First-principles data

## CrSb$_{2}$Se$_{6}$Tl$_{3}$ (space group C2/m)
r2SCAN+rVV10 results
cell volume per atom: 26.5 Å³/atom

## Rb3LiPu2O6 (space group C2/m)
r2SCAN+U results
cell volume per atom: 17.4 Å³/atom

## Ir$_{2}$MgSi$_{2}$ (space group I4/mmm)
r²SCAN results
cell volume per atom: 15.6 Å³/atom

## YPdAg (space group I4mm)
r²SCAN results
cell volume per atom: 20.1 Å³/atom

## Al$_{2}$CoIr$_{2}$LiTi$_{2}$ (space group P-4m2)
r²SCAN results
cell volume per atom: 13.7 Å³/atom

## Cl$_{6}$Fr$_{2}$Np (space group Fm-3m)
r2SCAN+U results
cell volume per atom: 35.4 Å³/atom

## O$_{8}$SnTaV$_{2}$ (space group Cmmm)
r2SCAN+U results
cell volume per atom: 11.0 Å³/atom

## Br$_{6}$Cl$_{2}$In$_{2}$Mn (space group C2/m)
r2SCAN+U+rVV10 results
cell volume per atom: 31.5 Å³/atom

## La6CoRhPt2 (space group R3)
r²SCAN results
cell volume per atom: 29.9 Å³/atom

## AgSc5Se8 (space group F-43m)
r2SCAN+rVV10 results
cell volume per atom: 25.0 Å³/atom

## B$_{10}$Ba$_{4}$BrF$_{2}$NaO$_{18}$ (space group P2$_{1}$/c)
r²SCAN results
cell volume per atom: 12.4 Å³/atom
lab value: volume 12.35 Å³/atom (296 K, diffraction)

## NpO2(SO4) (space group P21/c)
r2SCAN+U results
cell volume per atom: 15.4 Å³/atom

## ZrNi2Ir (space group P4/mmm)
r²SCAN results
cell volume per atom: 13.8 Å³/atom

## AuGe$_{4}$Pd$_{2}$ (space group R-3m)
r²SCAN results
cell volume per atom: 18.2 Å³/atom

## CrEr$_{2}$S$_{4}$ (space group Pca2$_{1}$)
r²SCAN results
cell volume per atom: 20.8 Å³/atom
lab value: volume 21.09 Å³/atom (diffraction)

## F$_{5}$NaOPuRb$_{2}$ (space group I4mm)
r²SCAN results
cell volume per atom: 17.8 Å³/atom

## Gd2YMg3Pd2Au (space group Amm2)
r²SCAN results
cell volume per atom: 22.2 Å³/atom

## CrMoNpO$_{6}$ (space group P-31c)
r2SCAN+U results
cell volume per atom: 11.8 Å³/atom

## ordered BaIn$_{0.5}$Ga$_{1.5}$ (space group Fmmm)
r²SCAN results
cell volume per atom: 30.8 Å³/atom

## Fr$_{2}$O$_{2}$Pt (space group I4/mmm)
r2SCAN+rVV10 results
cell volume per atom: 28.4 Å³/atom

## C5H4O2N4 (space group P-1)
r2SCAN+rVV10 results
cell volume per atom: 9.1 Å³/atom
lab value: volume 9.55 Å³/atom (100 K, diffraction)

## AgCr$_{2}$KO$_{7}$ (space group Pnma)
r²SCAN results
cell volume per atom: 14.9 Å³/atom
lab value: volume 15.38 Å³/atom (diffraction)

## LiNb$_{2}$O$_{4}$ (space group Pnnm)
r²SCAN results
cell volume per atom: 11.2 Å³/atom

## CdCe (space group P4/mmm)
r²SCAN results
cell volume per atom: 29.3 Å³/atom
lab value: CdCe (Pm-3m): volume 28.76 Å³/atom (diffraction)